| Formula | Symmetry | System | Theory | Remark | ω$_{max}$(Γ) [cm-1] | experimental value |
|---|---|---|---|---|---|---|
| ordered Mg$_{0.5}$Zn$_{0.5}$O | P$\bar{4}$m2 | - | PBE | without LO-TO splitting | 516 | - |
| InGa3TeSe3 | P3m1 | - | PET-OMAD-S+D3(BJ) (machine-learned potential) | without LO-TO splitting | 295 | - |
| bismuth(III) telluride | - | 2D sheet, +1% in-plane biaxial strain | PET-OMat-S+D3(BJ) (machine-learned potential) | without LO-TO splitting | 143 | - |
| Ga2GeSiO7 | Cm | - | MACE-MPA-0 (machine-learned potential) | without LO-TO splitting | 1001 | - |
| ordered CaZr$_{0.5}$Ti$_{0.5}$O$_{3}$ | P4mm | - | SevenNet-0 (machine-learned potential) | doubtful: it relaxed to a cell whose proportions differ from the given one's by over 8%; without LO-TO splitting | 783 | - |
| ordered Ge$_{0.5}$Si$_{0.5}$O$_{2}$ | Cmmm | - | PBE | without LO-TO splitting | 846 | - |
| lead monoxide | - | 2D sheet, uniaxial strain ε$_{xx}$ = +0.5%, x ∥ shortest lattice vector | SevenNet-0+D3(BJ) (machine-learned potential) | without LO-TO splitting | 456 | - |
| Se1 Te1 | P3$_{2}$21 | (0001) biaxial strain, ε = -1.6% | LDA | without LO-TO splitting | 182 | - |
| ZrTaMn | Imma | - | SevenNet-0 (machine-learned potential) | doubtful: it relaxed to a cell whose proportions differ from the given one's by over 8%; without LO-TO splitting | 226 | - |
| Hg1 Pb1 S1 Se1 | P3m1 | - | PBE | without LO-TO splitting | 231 | - |
| carborundum | P3m1 | - | PBEsol | without LO-TO splitting | 925 | SiC (3-layer polytype, F-43m): highest zone-centre phonon 795 cm⁻¹ (Raman) |
| Ni1 Ru1 Si2 | P2$_{1}$ | -2% uniaxial strain parallel to [001] | MACE-MPA-0 (machine-learned potential) | without LO-TO splitting | 379 | - |
| B1 C2 N1 | Pmm2 | - | PBE+D3 | without LO-TO splitting | 1226 | - |
| S2 Sc1 Tl1 | P6$_{3}$/mmc | ε$_{biax}$ = +2% in the (0001) plane, all other strains zero | PBEsol | without LO-TO splitting | 343 | - |
| hexagonal close-packed nickel | - | (11$\bar{2}$0) biaxial strain, ε = -0.8% | CHGNet 0.3.0 (machine-learned potential) | without LO-TO splitting | 315 | - |
| B2 Mg1 S6 Sr2 | C2/m | - | PBEsol | without LO-TO splitting | 862 | - |
| Ca1 Ga1 Li1 P2 | I$\bar{4}$m2 | - | PBEsol | without LO-TO splitting | 455 | - |
| cubic diamond (carbon) | - | - | PBEsol | without LO-TO splitting | 1310 | highest zone-centre phonon 1332 cm⁻¹ (diamond, single crystal, Raman) |
| Cd6S4SeTe | P3m1 | - | Stillinger-Weber (force field) | without LO-TO splitting | 369 | - |
| Sc2Ge2O5 | P-3m1 | - | rVV10 | without LO-TO splitting | 517 | - |
| Cs1 Cu3 O2 | P$\bar{3}$m1 | - | PBE+U | without LO-TO splitting | 591 | - |
| N5 Nb4 Ti1 | I4/mmm | - | MACE-MPA-0 (machine-learned potential) | without LO-TO splitting | 546 | - |
| zirconium monocarbide | Fm$\bar{3}$m | lattice parameters set to TaC values | MACE-MPA-0 (machine-learned potential) | without LO-TO splitting | 492 | - |
| Ga1 S1 Se1 Tl1 | - | 2D sheet | WC | without LO-TO splitting | 272 | - |
| Cs6 I4 O1 | R$\bar{3}$c | - | SevenNet-0 (machine-learned potential) | without LO-TO splitting | 153 | - |
| ordered Zr$_{0.5}$Ti$_{0.5}$Si$_{0.5}$Ge$_{0.5}$ | Pmm2 | - | SevenNet-0 (machine-learned potential) | without LO-TO splitting | 306 | - |
| GaBN2 | R3m | - | WC | without LO-TO splitting | 1092 | - |
| ordered AuCl$_{0.5}$Br$_{0.5}$ | P3m1 | - | PBEsol | without LO-TO splitting | 285 | - |
| NbP | P-6m2 | - | PET-OMat-S (machine-learned potential) | without LO-TO splitting | 364 | NbP (I41md): highest zone-centre phonon 391 cm⁻¹ (single crystal, Raman at room temperature) |
| Na1 Ni1 S2 | C2/c | - | PBEsol | without LO-TO splitting | 353 | - |
| rock-salt CaO | Fm-3m | - | rigid-ion Morse (force field) | without LO-TO splitting | 391 | highest zone-centre phonon 311 cm⁻¹ |
| zirconium oxide | Fm$\bar{3}$m | lattice parameters set to CeO$_{2}$ values | PET-OMat-S (machine-learned potential) | without LO-TO splitting | 399 | unstrained ZrO2 (monoclinic, P21/c): highest zone-centre phonon 757 cm⁻¹ (highest Raman-active mode, Raman spectroscopy) |